Computed values

compound & symmetry & case & method & remark & volume [Å³ per atom] & experiment \\
\hline
Mg$_3$PAs & Cmme, #67 & - & AM05 & - & 23.1 & - \\
α-Ga2O3 & R-3c & - & SevenNet-0+D3(BJ) (machine-learned potential) & - & 9.9 & Ga2O3 (C2/m): volume 10.44 Å³/atom (273 K, diffraction) \\
rutile stannic oxide & P4$_2$/mnm, #136 & under biaxial strain of +1.5% in the (001) plane & PET-MAD-S 1.6 (machine-learned potential) & - & 12.3 & unstrained SnO2 (P42/mnm): volume 11.91 Å³/atom (diffraction) \\
YGaSc$_2$Al$_2$N$_6$ & C2, #5 & under an applied pressure of 2 GPa & PET-MAD-S 1.6 (machine-learned potential) & - & 10.6 & - \\
spinel V$_3$O$_4$ & - & - & PET-OMat-S (machine-learned potential) & not the ground state & 11.5 & - \\
Zn$_2$Al$_2$O$_5$ & P6$_3$/mmc, #194 & under an applied pressure of 12 GPa & PBEsol+D3(BJ) & - & 9.6 & - \\
ordered ZnTe$_{0.75}$S$_{0.25}$ & Cm, #8 & +1% uniaxial deformation along [010] & Stillinger-Weber (force field) & - & 26.2 & - \\
WCoCu & P3$_1$12, #151 & - & DFT-PBEsol & - & 12.4 & - \\
SiO$_2$ (silicon dioxide) & C2/c, #15 & - & DFT-PBE & - & 15.6 & volume 17.22 Å³/atom (diffraction) \\
ZnTe & F-43m & +1.5% uniaxial strain along [110] & DFT-PBE & - & 29.7 & unstrained ZnTe (F-43m): volume 28.22 Å³/atom (diffraction) \\
Pt$_3$Bi$_2$Se$_2$ & I2$_1$3, #199 & +1% uniaxial deformation along [110] & SevenNet-0 (machine-learned potential) & - & 23.1 & - \\
CoPt$_2$NiAl$_4$ & Pm, #6 & - & DFT-PBEsol & - & 13.1 & - \\
TiTaNbN$_3$ & P3m1, #156 & - & PET-OMat-S (machine-learned potential) & - & 10.5 & - \\
kesterite Cu2ZnSnSe4 & I-4 & -1.5% biaxial strain in the (001) plane & DFT-PBEsol & - & 22.4 & unstrained Cu2ZnSnSe4 (I-42m): volume 22.93 Å³/atom (diffraction) \\
SrAl2Si2 & P-3m1 & - & rev-vdW-DF2 & - & 22.5 & - \\
AgLiH2O2 & Pm & - & DFT-PBEsol & - & 10.2 & - \\
cubic SrZrO3 & Pm-3m & at 7.5 GPa & DFT-PBEsol & - & 13.6 & SrZrO3 (Pnma) at ambient pressure: volume 13.79 Å³/atom (diffraction) \\
Ta$_3$Ru$_8$Al & R3m, #160 & - & DFT-r2SCAN & - & 15.2 & - \\
Pt$_5$B$_4$ & P6$_3$/mmc, #194 & - & DFT-PBEsol & - & 11.5 & - \\
Ca$_2$TiSnO$_6$ & P4/mmm, #123 & - & DFT-PBEsol & - & 12.2 & - \\
CoCu2Al3 & Fmm2 & at 5 GPa & DFT-PBE & - & 13.2 & - \\
anti-CdI2-type tantalum hemicarbide & - & under biaxial strain of -1.5% in the (0001) plane & PET-MAD-S 1.6 (machine-learned potential) & - & 13.6 & unstrained Ta2C (P-3m1): volume 13.77 Å³/atom (293 K, diffraction) \\
AlBN$_2$ & R3m, #160 & +0.5% uniaxial deformation along [0001] & DFT (LDA) & - & 8.0 & - \\
Mg$_3$Cd$_4$SeTe$_6$ & Cm, #8 & - & PET-OMat-S (machine-learned potential) & - & 34.5 & - \\